{"compound": "TaAgNiCu", "space_group": "I-4m2", "method": "optB88-vdW", "mean density of states in a window of roughly ±0.2 eV centred on EF [states/eV per atom]": 1.002, "mean Fermi velocity ⟨vF⟩ [10⁵ m/s]": 2.016}
{"compound": "Zr3Sn", "space_group": "P63/mmc", "method": "PET-OMAD-S (machine-learned potential)", "remark": "without LO-TO splitting", "highest optical phonon frequency at Γ [cm^-1]": 196}
{"compound": "2H-WSe2", "space_group": "P63/mmc", "system": "-0.5% uniaxial strain along [11-20]", "method": "GFN1-xTB (tight binding)", "cell volume per atom [Å3/atom]": 18.8, "experimental value": "unstrained WSe2 (P63/mmc): volume 20.15 Å³/atom (diffraction)"}
{"compound": "Mg3PtAl3Si2", "space_group": "P-62m", "method": "r2SCAN", "E_f [eV/atom]": -0.44}
{"compound": "InZn₂AgO₄", "space_group": "I4̄2m", "method": "LDA", "cell volume per atom [Å3/atom]": 13.2}
{"compound": "Ga₂SiSe", "space_group": "I4̄2d", "method": "PBEsol+D3(BJ)", "calculated bandgap energy [eV]": 1.04}
{"compound": "Mn₂CoFe₃", "space_group": "P4/mmm", "system": "pressurized to 10 GPa", "method": "PBEsol", "remark": "doubtful", "volume change [%]": -3.990}
{"compound": "IrY₂Si", "space_group": "Amm2", "system": "[001] axis strained uniaxially by -2%", "method": "r2SCAN", "remark": "without LO-TO splitting", "highest optical phonon frequency at Γ [cm^-1]": 327}
{"compound": "ScFrSe₂", "space_group": "R3̄m", "method": "MS0", "E_f [eV/atom]": -1.69}
{"compound": "tetragonal Ru₂Ge₃", "system": "biaxially strained by +1.5% in the (001) plane", "method": "PBEsol", "cell volume per atom [Å3/atom]": 15.3, "experimental value": "unstrained Ru2Ge3 (P-4c2): volume 14.76 Å³/atom (diffraction)"}
{"compound": "MgCd3Se4", "space_group": "P3m1", "method": "HSE06", "calculated minimum direct band gap [eV]": 1.882}
{"compound": "Bi₃S₃O₂", "space_group": "I4/mmm", "system": "[100] axis strained uniaxially by +1.5%", "method": "r2SCAN+D3(BJ)", "remark": "without LO-TO splitting", "highest optical phonon frequency at Γ [cm^-1]": 530}